Compound, Symmetry, Case, experimental value, Method, Remark, Result
B2 RuAl, Pm-3m, -2.4% uniaxial strain along [110], -, WC+SOC, -, DOS near EF (about ±0.2 eV) 0.781 states/eV per atom; average Fermi velocity 5.494 10⁵ m/s
ScPb2TaO6, Pmm2, -1% uniaxial strain along [001], -, r²SCAN, doubtful, direction-averaged hole mass mh (harmonic mean) 0.589 m0
ZrAl₂ZnN₄, "Pm, #6", 3 GPa, -, GLLB-SC, doubtful, direction-averaged hole mass mh (harmonic mean) 6.334 m0
YLaO₃, "P3m1, #156", -, -, PBEsol, doubtful, direction-averaged hole mass mh (harmonic mean) 1.121 m0
Al₃GaN₄, "Cm, #8", biaxially strained by -0.5% in the (001) plane, -, PET-OMAD-S (machine-learned potential), -, average volume per atom 10.6 Å³ per atom
Mn₃CrO₈, "C2/m, #12", -, -, PBE, -, shortest Cr–neighbor distance in the first coordination shell 1.901 Å; d_max from Cr to its first coordination shell 1.903 Å
AgNi₄Pt₂Fe₅, "Pmm2, #25", -, -, EAM (force field), -, Hill shear modulus 28.89 GPa; Hill-averaged Young's modulus 80.96 GPa; VRH Poisson's ratio 0.401; longitudinal wave speed cL in a polycrystal 3.910 km s⁻¹; polycrystalline transverse sound velocity 1.587 km s⁻¹; ΘD (elastic) 232.3 K
MnSe, "P6₃/mmc, #194", -, MnSe (P63mc): volume = 24.70 Å³/atom (diffraction), PBEsol, -, average volume per atom 17.7 Å³ per atom
cubic Laves phase Ni₂Ca, -, biaxially strained by +2.4% in the (001) plane, -, LDA, -, average volume per atom 14.4 Å³ per atom
B20 NiSi, P213, -1% uniaxial strain along [001], -, PBEsol, -, DOS near EF (about ±0.2 eV) 0.330 states/eV per atom; E_strain 0.327 meV per atom; longitudinal stress in uniaxial tension (+) or compression (−) -0.973 GPa
CdPbTe₂, "Cm, #8", -, -, r²SCAN+rVV10, doubtful: it includes the strain energy of another functional's geometry, E_form -0.35 eV per atom
GeGaSbS₄, "I4̄m2, #119", -, -, PET-MAD-S 1.6 (machine-learned potential), -, E_form -0.25 eV per atom